Computed values

LDA+SOC gives rhombohedral perovskite GaLaO3 a calculated largest energy gap near the Fermi level of 3.614 eV and a calculated HOMO-LUMO gap of 3.614 eV. Measurements on GaLaO3 (orthorhombic perovskite, Pnma) find a band gap of 4.4 eV.
r2SCAN+D3(BJ) predicts that a neutral missing S atom (V_{S}) (site 2 of 4) in Al3Ga5Se4S4 (P3m1) (48-atom host supercell) has a calculated largest energy gap near the Fermi level of 0.874 eV and a calculated HOMO-LUMO gap of 0.874 eV.
HSE gives Re substituting for Ga (Re_{Ga}) in Ga2Te5 (I4/m) (1/8 substitution) a calculated largest energy gap near the Fermi level of 0.532 eV and a calculated HOMO-LUMO gap of 0.532 eV. Measurements on Ga2Te5 (I4/m) find a smallest direct gap of 1.36 eV (film, optical absorption corrected for scattering).
DD-r2SCANH predicts that beta-TeI has a calculated largest energy gap near the Fermi level of 1.335 eV and a calculated HOMO-LUMO gap of 1.335 eV. Experiment gives it a band gap of 0.78 eV (β, single crystal, thermal gap from conductivity, electrical conductivity vs temperature).